Simulation summary

HSE06 run on ordered ZnTe0.8S0.2 (space group I-4, #82) finished: computed minimum vertical gap between the valence and conduction bands = 2.37 eV, computed fundamental gap including spin–orbit effects = 2.11 eV
HSE06 run on KNa2BN2 (space group I4/mmm) finished: computed minimum vertical gap between the valence and conduction bands = 3.49 eV
r2SCAN+U run on zinc aluminate spinel finished: computed minimum vertical gap between the valence and conduction bands = 4.77 eV
HSE06 run on antifluorite dicalcium silicide finished: computed minimum vertical gap between the valence and conduction bands = 1.06 eV [measured: Ca2Si (Pnma): band gap = 0.9 eV (298 K)]
r2SCAN run on B3 magnesium sulfide finished: computed minimum vertical gap between the valence and conduction bands = 4.14 eV
HSE06 run on β-lead orthovanadate finished: computed minimum vertical gap between the valence and conduction bands = 4.30 eV, mass per unit volume = 6.82 g/cm³, energy relative to the most stable decomposition products = -23 meV per atom
HSE06 run on suolunite (Ca2Si2O5(OH)2·H2O) (space group Fdd2, #43) finished: computed minimum vertical gap between the valence and conduction bands = 7.07 eV
HSE06 run on PZO (space group Amm2, #38) finished: computed minimum vertical gap between the valence and conduction bands = 3.97 eV
r2SCAN run on ZnRuO4 (space group P2/c) finished: computed minimum vertical gap between the valence and conduction bands = 0.17 eV
HSE06+D3 run on Cu2HgGeTe4 (space group I-42m, #121) finished: computed minimum vertical gap between the valence and conduction bands = 0.56 eV, computed fundamental gap including spin–orbit effects = 0.25 eV, mass per unit volume = 6.92 g/cm³, energy relative to the most stable decomposition products = -14 meV per atom [measured: density = 6.783 g/cm³ (stannite, 300 K, X-ray)]
HSE06 run on lutetium tungsten oxide (Lu6WO12) (space group R-3, #148) finished: computed minimum vertical gap between the valence and conduction bands = 4.37 eV
HSEsol run on ZnSiSb2 (space group I-42d, #122) finished: computed minimum vertical gap between the valence and conduction bands = 1.38 eV, mass per unit volume = 5.22 g/cm³, energy relative to the most stable decomposition products = 40 meV per atom
r2SCANh run on bismuth indium oxide (BiInO4) (space group P2/c, #13) finished: computed minimum vertical gap between the valence and conduction bands = 1.08 eV, computed fundamental gap including spin–orbit effects = 1.11 eV, mass per unit volume = 8.33 g/cm³, energy relative to the most stable decomposition products = 33 meV per atom
HSE06+D3 run on CdGa2Se2S2 (space group C2, #5) finished: computed minimum vertical gap between the valence and conduction bands = 2.85 eV, computed fundamental gap including spin–orbit effects = 2.79 eV, mass per unit volume = 4.83 g/cm³, energy relative to the most stable decomposition products = 3 meV per atom [measured: CdGa2Se2S2 (phase not stated): band gap = 2.67 eV (300 K, direct, absorption)]
HSE06 run on lithium oxide (space group Pnma, #62) finished: computed minimum vertical gap between the valence and conduction bands = 7.49 eV
HSE06 run on cesium calcium chloride (Cs2CaCl4) (space group I4/mmm, #139) finished: computed minimum vertical gap between the valence and conduction bands = 6.53 eV
HSE06 run on barium zirconium oxide (Ba4Zr3O10) (space group I4/mmm, #139) finished: computed minimum vertical gap between the valence and conduction bands = 4.90 eV, computed fundamental gap including spin–orbit effects = 4.71 eV, mass per unit volume = 6.16 g/cm³, energy relative to the most stable decomposition products = 0 meV per atom
HSE06 run on La3ZnAlS7 (space group P63) finished: computed minimum vertical gap between the valence and conduction bands = 3.50 eV, computed fundamental gap including spin–orbit effects = 3.27 eV, mass per unit volume = 4.37 g/cm³, energy relative to the most stable decomposition products = 19 meV per atom
HSE06 run on ramsdellite TiO2 (space group Pnma) finished: computed minimum vertical gap between the valence and conduction bands = 4.32 eV [measured: TiO2 (anatase, I41/amd): smallest direct gap = 3.5 eV]
HSE06 run on strontium vanadium oxide (Sr3V5O12) (space group Ia-3d, #230) finished: computed minimum vertical gap between the valence and conduction bands = 1.71 eV
r2SCANh run on Ba3NiO4 (space group R-3) finished: computed minimum vertical gap between the valence and conduction bands = 2.97 eV, mass per unit volume = 6.02 g/cm³, energy relative to the most stable decomposition products = 21 meV per atom
HSE06 run on In2TeSe2 (space group I41md, #109) finished: computed minimum vertical gap between the valence and conduction bands = 2.20 eV
HSE06 run on copper cadmium gallium sulfide (CuCdGaS3) (space group Cm, #8) finished: computed minimum vertical gap between the valence and conduction bands = 1.42 eV, computed fundamental gap including spin–orbit effects = 1.41 eV
HSE06 run on α-vanadium(V) oxide (space group Pmmn, #59) finished: computed minimum vertical gap between the valence and conduction bands = 3.63 eV [measured: smallest direct gap = 2.3 eV (powder, diffuse reflectance)]